Computed values

DFT (r2SCAN) gives tetragonal hafnium tin oxide (HfSn3O8) in I-42m, no. 121 (at 7.5 GPa) a hole eff. mass (directional harmonic avg.) of 1.517 mₑ.

DFT-PBEsol gives tetragonal silver copper chloride (AgCu2Cl3) in I-4m2, no. 119 a theoretical bandgap energy of 0.29 eV.

DFT (r2SCAN) gives orthorhombic ordered CdSe0.5Te0.5 in C222, no. 21 (ordered, space group C222) a length of lattice vector a of 6.345 Å, a cell length b of 19.03 Å, a unit-cell edge length c of 6.348 Å, a ρ of 5.608 g/cc and an average nearest-neighbor distance ⟨dNN⟩ of 2.707 Å.

DFT-PBEsol predicts that trigonal lanthanum yttrium oxide (LaYO3) in P3m1, no. 156 (at 5 GPa) has a relative volume change of -3.559 %.

PET-OMat-S (machine-learned potential) gives tetragonal Lu-Pt-Ga compound LuPtGa2 in P4/mmm, no. 123 a softest optical mode frequency at q = 0 (negative if unstable) of 60.69 1/cm.

DFT-PBE gives a sheet of Sb4Se3Te3 (+1.5% uniaxial strain along a shortest lattice vector) an in-plane transverse strain of -0.375 %.

DFT-PBEsol predicts that rhombohedral ordered In1.5Ga0.5S3 in R3, no. 146 has a formation energy per atom of -0.59 eV/atom.

PBE+U predicts that monoclinic EuAgSbS3 in P2_1/c, no. 14 has a formation energy per atom of -1.09 eV/atom.

DFT-PBE predicts that rhombohedral Cd-Tl compound Cd3Tl in R-3m, no. 166 has an elastic modulus C33 of 40.99 GPa, an elastic modulus C44 of 5.97 GPa, a Hill-averaged Poisson ratio of 0.438, a vL (polycrystal) of 2.025 km/s, a transverse wave speed cT in a polycrystalline solid of 0.674 km/s and a Debye temperature (elastic) of 77.54 K.

DFT-PBEsol gives rhombohedral CsTe2O6 in R-3m, no. 166 (+2% (11-20) biaxial strain, out-of-plane dimension fixed) a theoretical bandgap energy of 0.42 eV. In experiments on unstrained CsTe2O6 (R-3m), the band gap is 1.36 eV (powder, diffuse reflectance).

optB88-vdW gives tetragonal CaBSiN in P4/nmm, no. 129 an average volume per atom of 13.0 Å³/atom.

PBE+D4 predicts that cubic Ag6NBr3 in Fm-3m, no. 225 has an average volume per atom of 21.8 Å³/atom.

HSE06@PBE predicts that Mg6S2Se3Te in P3m1 has a theoretical smallest valence-to-conduction band gap at the same k-point of 2.191 eV.

DFT-PBEsol gives trigonal In6P2As3Sb in P3m1, no. 156 a theoretical bandgap energy of 0.00 eV.

hybrid DFT (HSE06) gives a 2D slab of lead selenide (PbSe) a theoretical bandgap energy of 1.71 eV.

PET-MAD-S 1.6 (machine-learned potential) gives GeSi3C3Sn in Pmm2 (+3% uniaxial strain along [100]) an average volume per atom of 13.7 Å³/atom.

HSEsol predicts that chalcopyrite CuGaS2 in I-42d, no. 122 (starting from the I-42d structure) has a theoretical smallest valence-to-conduction band gap at the same k-point of 1.888 eV. As measured, it has a band gap of 2.5 eV (10 K, free-exciton photoluminescence).

DFT-PBEsol gives β-MnO2 in P42/mnm an average volume per atom of 9.1 Å³/atom. When it is measured, the volume is 9.30 Å³/atom (diffraction).

DFT-PBEsol gives cubic perovskite YAlO3 a formation energy per atom of -3.31 eV/atom. Experimentally, YAlO3 (perovskite, Pnma) has a formation enthalpy of -1813.4 kJ/mol, or -3.7589 eV/atom (298 K).

WC gives Pb2STe in P4/mmm an average volume per atom of 29.8 Å³/atom.

PET-MAD-S 1.6 (machine-learned potential) gives trigonal PbSi3C2Ge2 in P3m1, no. 156 a formation energy per atom of 0.52 eV/atom.

DFT-PBEsol predicts that orthorhombic potassium lanthanum silicide (KLaSi4) in Pmmm, no. 47 has an average volume per atom of 24.5 Å³/atom.

DFT-PBEsol predicts that rutile HfO2 in P4_2/mnm, no. 136 (-3% [100] uniaxial strain, lateral dimensions fixed) has an E(ε) − E(0) of 10.45 meV per atom and a σ_uniaxial (tensile > 0) of -8.534 GPa.

DFT (r2SCAN) gives K2Na2H4SeS3 in Cm a minimum first-shell distance around H of 1.344 Å and a longest center-to-vertex distance in the H coordination polyhedron of 1.468 Å.

SevenNet-l3i5 (machine-learned potential) gives monoclinic Ru-Rh-Co compound RuRh3Co2 in C2/m, no. 12 an average volume per atom of 13.2 Å³/atom.

SevenNet-l3i5 (machine-learned potential) predicts that cubic Li-Lu compound Li2Lu in Fd-3m, no. 227 has a bulk modulus K of 30 GPa.

PBE+D3 predicts that cubic indium zinc arsenide (InZnAs) in F-43m, no. 216 has a density of states within about 0.2 eV of the Fermi energy of 0.321 states/eV per atom and a mean carrier speed at the Fermi energy of 8.365 10⁵ m/s.

DFT-PBE predicts that rhombohedral Ge3C in R3m, no. 160 (at 12 GPa) has a length of lattice vector a of 3.492 Å, a unit-cell edge length c of 17.98 Å, a ρ of 6.032 g/cc, an average nearest-neighbor distance ⟨dNN⟩ of 2.078 Å, a minimum first-shell distance around C of 1.964 Å and a longest center-to-vertex distance in the C coordination polyhedron of 2.091 Å.

optB88-vdW gives monoclinic tungsten molybdenum nitride (WMo5N6) in C2/m, no. 12 a density of states within about 0.4 eV of the Fermi energy of 0.484 states/eV per atom.

DFT (LDA) gives rhombohedral ordered AlAs0.5Sb0.5 in R3m, no. 160 (+2.4% (10-10) biaxial strain, out-of-plane dimension fixed) (remark: without LO-TO splitting) a top zone-centre optical mode of 341 1/cm.

EAM (force field) gives hexagonal Ti-Al compound TiAl in P-6m2, no. 187 (-3% (0001) biaxial strain, out-of-plane dimension fixed) an E(ε) − E(0) of 19.36 meV per atom and an average in-plane stress (tensile positive) of -6.883 GPa.

DFT (r2SCAN) gives monoclinic Ba2NiAs2O8 in C2/m, no. 12 a max. atomic spin moment ms of 1.700 μ_B.